BeCdNCl in P3m1, no. 156, under 5 GPa pressure; DFT-PBEsol; mean atomic volume 15.8 Å3/atom
SnSi3O8 in C2/m, -2% uniaxial strain along [010]; HSE06@PBE; calculated bandgap 5.60 eV
HfMoAs2O2 in C2/m; DFT-r2SCAN; mean atomic volume 16.4 Å3/atom
Cs5Mn3O6 in I-42d, no. 122; PBE+U; magnetization M 1.00 Bohr magnetons per atom
Fe2CuNi5 in Pmmm, no. 47, +1% biaxial strain parallel to (001); EAM (force field); elastic strain energy 0.951 meV/atom; mean in-plane stress (negative in compression) 1.285 GPa
IrPt7 in Cmmm, no. 65, -1% biaxial strain parallel to (001); DFT-r2SCAN; D(E) averaged from about 0.2 eV below to about 0.2 eV above E_F 1.542 states/eV per atom
LiYSe2 in R-3m, no. 166; MACE-MPA-0 (machine-learned potential); mean atomic volume 23.4 Å3/atom
SiC in P3m1, no. 156; DFT-r2SCAN; energy relative to the P63mc phase 0.97 meV/atom
MgSn5O6 in P4mm, no. 99, +1.6% biaxial strain parallel to (001); PBE+D3(BJ); hole effective mass m_h* harmonically averaged over directions 1.502 mₑ; elastic strain energy 4.261 meV/atom; mean in-plane stress (negative in compression) 2.529 GPa
Bh-ordered CoPt; DFT-PBEsol; magnetization M 1.11 Bohr magnetons per atom; vs experiment: CoPt (tetragonal, P4/mmm): saturation moment per atom = 1.18 μB
SnSi2O6 in C222, no. 21; DFT (LDA); ΔH_f -2.58 eV atom⁻¹
hexagonal DyH3O3; DFT-PBE; maximum atom-resolved spin moment 4.853 Bohr magnetons
Sb2SeTe2 in C2/m, no. 12; DFT (LDA); ΔH_f -0.08 eV atom⁻¹
V2O5 in Cmmm; DFT-PBEsol; mean atomic volume 11.3 Å3/atom; vs experiment: V2O5 (Pmmn): volume = 12.91 Å³/atom (diffraction)
alumotantite (AlTaO4), uniaxial [010] strain of +2%; DFT-PBE (remark: doubtful); hole effective mass m_h* harmonically averaged over directions 1.458 mₑ
SnF2 in Fm-3m, no. 225; DFT-PBEsol; energy relative to the P41212 phase 51.61 meV/atom
GeSb2SeTe3 in R3m, -1.2% uniaxial strain along [0001]; DFT-PBEsol; mean atomic volume 27.6 Å3/atom
Ga3AlP4 in R3m, at 4.5 GPa; r²SCAN+rVV10; calculated bandgap 1.65 eV
K2GeF6 in P-3m1, -0.75% uniaxial strain along [0001]; HSE06@PBE; calculated bandgap 8.47 eV
MgTiS3 in Cm; DFT-r2SCAN; mean atomic volume 20.0 Å3/atom
B2 TiRu in Pm-3m, no. 221, under 3 GPa pressure; DFT (LDA); D(E) averaged from about 0.2 eV below to about 0.2 eV above E_F 0.259 states/eV per atom; mean Fermi speed 7.614 10⁵ m/s
ordered In0.5Al0.5P0.5As0.5 in R3m, no. 160; DFT-PBE; mean atomic volume 25.0 Å3/atom
corundum-type Ti2O3, +1% biaxial strain parallel to (10-10); MACE-MPA-0 (machine-learned potential); mean atomic volume 10.6 Å3/atom; vs experiment: unstrained Ti2O3 (R-3c): volume = 10.44 Å³/atom (diffraction)
wurtzite InSb, +2.25% [0001]/[11-20] shear strain; PET-OMat-S (machine-learned potential) (remark: without LO-TO splitting); ω_max(Γ) 163 cm^-1; vs experiment: unstrained InSb (zinc blende, F-43m): highest zone-centre phonon = 180 cm⁻¹ (Raman spectroscopy)